DFT results

According to HSE06, AlHgSc2 (space group Fm-3m) has an elastic stiffness c44 of 72.34 GPa and a Poisson's ratio (Hill) of 0.312.
According to PBEsol, GeSSe3Sn (space group Pm) has a calculated band gap Eg of 0.00 eV.
At the r²SCAN level, GeHf2O8Ti (space group Cmm2) shows a minimum optical phonon frequency ω_min at the Γ point (imaginary modes negative) of 85.20 cm^-1, an average κL at 300 K of 6.855 W/(m·K) and an average κL at 300 K (isotopically pure) of 6.880 W/(m·K).
At the LDA level, Ni5Sc (space group F-43m) (ε_biax = +1.6% in the (111) plane, all other strains zero) shows an average DOS within approximately ±0.2 eV of the Fermi level of 1.425 states/eV per atom, a ΔE vs. the undeformed cell of 8.233 meV per atom and a mean in-plane stress σ∥ (positive = tensile) of 6.869 GPa.
At the LAK level, Al3LaNi (space group I-4m2) (remark: doubtful: it includes the strain energy of another functional's geometry) shows a heat of formation of -0.46 eV per atom.
According to Stillinger-Weber (force field), Hg2S2Te3Zn3 (space group Imm2) (uniaxial strain ∥ [100]: +1%) (remark: without LO-TO splitting) has a highest-frequency Γ mode without LO–TO splitting of 412 cm^-1.
At the WC+SOC level, AlB3P2As2 (space group P3m1) (-1% biaxial strain in the (0001) plane) shows an average DOS within approximately ±0.2 eV of the Fermi level of 0.191 states/eV per atom.
According to r²SCAN, MnP-type nickel monosilicide (space group Pnma) (ε_biax = +2% in the (100) plane, all other strains zero) has a ΔE vs. the undeformed cell of 11.55 meV per atom and a mean in-plane stress σ∥ (positive = tensile) of 7.274 GPa.
According to HSE06, AgBa2Mg (space group Amm2) (remark: without LO-TO splitting) has a highest-frequency Γ mode without LO–TO splitting of 169 cm^-1.
Experiment gives ZnO (P63mc) a thermal conductivity of 60 W/(m K) (300 K), a thermal conductivity of 60 W/(m K) (wurtzite, in the basal plane) and a thermal conductivity of 54 W/(m K) (single crystal, along c, 300 K). According to PBEsol, wurtzite ZnO (space group P63mc) has an average κL at 300 K of 48.48 W/(m·K), a phonon thermal conductivity perpendicular to the c-axis at 300 K of 46.08 W/(m·K), a c-axis phonon thermal conductivity κph at T = 300 K of 53.30 W/(m·K) and an average κL at 300 K (isotopically pure) of 53.97 W/(m·K).
At the r2SCAN+rVV10 level, WC-type HfS (space group P-6m2) shows a volume per atom of 17.0 Å3/atom.
At the r²SCAN level, O5Sc2Sr2 (space group C2/m) shows a minimum optical phonon frequency ω_min at the Γ point (imaginary modes negative) of 102.7 cm^-1.
At the PBEsol level, Au2CoInPd (space group P3m1) (remark: not the ground state) shows a minimum optical phonon frequency ω_min at the Γ point (imaginary modes negative) of 76.46 cm^-1.
At the r²SCAN level, Ga7PAs5Sb (space group R3m) shows a heat of formation of -0.41 eV per atom.
At the AM05 level, FK2N2 (space group C2/m) shows an average DOS within approximately ±0.4 eV of the Fermi level of 0.390 states/eV per atom.
According to PBEsol, RbMgSbI6 (space group P312) has a minimum optical phonon frequency ω_min at the Γ point (imaginary modes negative) of 21.23 cm^-1, an average ε∞ of 4.372, a polarization-averaged long-wavelength refractive index of 2.091 and a linear birefringence (e-ray index minus o-ray index) of -0.319.